Computed values

With DFT-r2SCAN, we obtain for ZnAl4 (R-3m) a root-mean-square Fermi velocity of 14.30 10⁵ m/s, a plasma frequency along a of 10.68 eV, a plasma frequency along b of 10.68 eV and a plasma frequency along c of 10.49 eV. With r2SCAN+DMFT at 600 K with a fixed double counting, we obtain for Zr2Fe3Ir (R-3m) a daylight transmittance of a metal's 10 nm film by DMFT of 16 %, a paramagnet's gap in DMFT's optics of 0.0 eV, a weight of the conductivity under 0.5 eV by DMFT, as a share of the bands' of 96 %, an absorption coefficient at 5000 nm by DMFT of 28.1 per μm, a reflectance at 5000 nm by DMFT of 84 % and a solar absorptance of a flat surface by DMFT of 33.8 %. With DFT-r2SCAN, we obtain for a (110)-oriented tetragonal Ti4AgIn surface (P4/mmm, tetragonal) a work function of 4.0 eV. With DFT-r2SCAN, we obtain for a (100)-oriented monoclinic Li5Mg2Ag5 surface (C2/m, monoclinic) a surface energy of 0.8 J/m². With r2SCAN+rVV10, we obtain for tetragonal Li3Zn (I4/mmm, tetragonal) a shear modulus of 11 GPa and a Young's modulus of 29 GPa. Calculations on orthorhombic Mg2AlSbN4 (Pmn21, orthorhombic) with DFT-HSE06 yield a lattice thermal conductivity in its best direction at 300 K by the Boltzmann equation in HSE06 of 63.37 W/(m K). With strained cells' levels (r2SCAN, without spin-orbit coupling), we obtain for LaBiO4 (C2/c) an electrons' deformation potential of 2.0 eV. With DFT-r2SCAN, we obtain for a (001)-oriented tetragonal Nb4CrSi3 surface (I4/mcm, tetragonal) a surface energy of 2.3 J/m². Calculations on tetragonal BiSc2O2 (I4/mmm, tetragonal) with r2SCAN, for the best-conducting or the mean polarisation yield an energy of the lowest plasmon for the best-conducting or the mean polarisation of 1.87 eV. Calculations on RhGe (Pnma) with DFT-r2SCAN yield a magnetic moment of 0.0 μB per atom. Calculations on triclinic Fe2GeO5 (P-1, triclinic) with PBEsol+DMFT at 600 K with no U on the anions, paramagnetic, at long wavelengths yield a long-wave refractive index by DMFT of 1.93. Calculations on rhombohedral Tl6IO12 (R-3, rhombohedral) with DFT-r2SCAN yield a formation energy of -0.7 eV per atom. With DFT-r2SCAN, we obtain for Ti2Sn3O10 (P-421m) a calculated least direct gap of 2.31 eV. With phonons at Γ and the response to a field (r2SCAN+rVV10), we obtain for sulvanite Cu3NbTe4 a static permittivity, as AMSET was given it of 9.8 and a polar phonon's effective energy of 17 meV. Calculations on CdZn3S4 (P3m1) with DFT-HSE06 yield a lattice thermal conductivity along a at 300 K by the Boltzmann equation in HSE06 of 14.38 W/(m K), a lattice thermal conductivity along b at 300 K by the Boltzmann equation in HSE06 of 14.38 W/(m K), a lattice thermal conductivity along c at 300 K by the Boltzmann equation in HSE06 of 11.24 W/(m K), a free path beyond which half of the heat is carried at 300 K by the Boltzmann equation in HSE06 of 190.5 nm, a mean lattice thermal conductivity with one isotope of each element at 300 K by the Boltzmann equation in HSE06 of 14.00 W/(m K) and a share of the heat-carrying phonons' scattering that is by four-phonon collisions at 300 K by the Boltzmann equation in HSE06 of 18.7 %. With DFT-HSE06, we obtain for hexagonal Bi3(TeO6)(BO3) (P63, hexagonal) a volume of 14 Å³ per atom. In the lab, it shows a volume of 13.97 Å³/atom (293 K, diffraction).